Calculated properties

In the lab, unstrained SiO2 (P3221) shows a volume of 12.55 Å³/atom (diffraction). At the vdW-DF2 level, orthorhombic SiO$_{2}$ [Pna2$_{1}$] ((001)-plane biaxial strain: -1.5%) shows a cell volume per atom of 13.7 Å³/atom.
At the PET-MAD-S 1.6 (machine-learned potential) level, rhombohedral ordered SnSe$_{0.5}$Te$_{0.5}$ [R$\bar{3}$m] shows a cell volume per atom of 29.9 Å³/atom.
According to PET-MAD-S 1.6 (machine-learned potential), Li4Au3Cu3Ge2 [Cm] (+3.6% biaxial strain in the (010) plane, other dimensions held) has a strain-induced change in total energy of 20.33 meV/atom and a half-trace of the in-plane stress tensor (compression negative) of 5.146 GPa.
Experimentally, unstrained BaZr0.5Ti0.5O3 (alloy, Pm-3m) has a band gap of 3.3 eV (diffuse reflectance). According to B3LYP, tetragonal ordered BaZr$_{0.5}$Ti$_{0.5}$O$_{3}$ [P4/mmm] (+2% strain applied along the [110] axis) has a computed energy band gap of 3.56 eV.
According to PBEsol, rhombohedral KYF$_{4}$ [R$\bar{3}$m] has a static ε$_{r}$ of 8.4.
At the PET-OMat-S (machine-learned potential) level, FeB-type TiSi ((001)-plane biaxial strain: +2.4%) shows a cell volume per atom of 15.5 Å³/atom.
At the PET-OMat-S+D3(BJ) (machine-learned potential) level, an atomically thin sheet of BSb shows an average in-plane Young's modulus of the sheet of 79.96 N/m.
At the revPBE level, Sn4Ge3Si5 [Cm] (+2% biaxial strain in the (010) plane) shows a density of states N(E) averaged over approximately E$_{F}$ ± 0.4 eV of 0.074 states/eV per atom, a strain-induced change in total energy of 7.715 meV/atom and a half-trace of the in-plane stress tensor (compression negative) of 1.996 GPa.
At the PBEsol level, hexagonal Sc$_{2}$AlP$_{3}$ [P$\bar{6}$m2] shows a cell volume per atom of 17.8 Å³/atom.
At the PBE level, tetragonal Ti$_{3}$VO$_{8}$ [P$\bar{4}$m2] (+1.5% strain applied along the [001] axis) shows a largest local spin magnetic moment μ$_{spin}$ of 0.967 μB, a strain-induced change in total energy of 0.745 meV/atom and a uniaxial stress (+ tensile, − compressive) of 1.465 GPa.
At the vdW-DF2 level, tetragonal Li$_{2}$CuS$_{2}$ [P$\bar{4}$m2] (P$\bar{4}$m2 site ordering, fraction of unlike pairs = 33%) shows a cell volume per atom of 18.1 Å³/atom.
At the LDA level, tetragonal GaGeSbSe$_{4}$ [I$\bar{4}$m2] (P = 1.5 GPa) shows a cell volume per atom of 22.3 Å³/atom.
At the PET-MAD-S 1.6 (machine-learned potential) level, trigonal HfSi$_{3}$C$_{2}$Ge$_{2}$ [P3m1] (remark: without LO-TO splitting) shows a top zone-centre optical mode of 800 1/cm.
At the MACE-MPA-0 (machine-learned potential) level, monoclinic Y$_{2}$HfTiO$_{7}$ [C2/m] (C2/m site ordering, fraction of unlike pairs = 100%) shows a transverse acoustic velocity v$_{T}$ in polycrystalline form of 2.737 km s⁻¹ and an elastic-constant Debye temperature T$_{D}$ of 364.2 K.
In the lab, Mg2Si (Fm-3m) shows a band gap of 0.78 eV (antifluorite, indirect, extrapolated to 0 K, electrical measurements). According to r2SCAN, Mg2Si [Fm-3m] has a computed energy band gap of 0.44 eV.
At the r2SCAN level, monoclinic BaBiO$_{3}$ [C2/m] (under biaxial strain of +2.4% in the (010) plane, other dimensions fixed) shows an average nearest-neighbor distance of 2.300 Å, a d$_{min}$(O–first shell) of 2.154 Å and a distance from O to its farthest first-shell neighbor of 2.365 Å.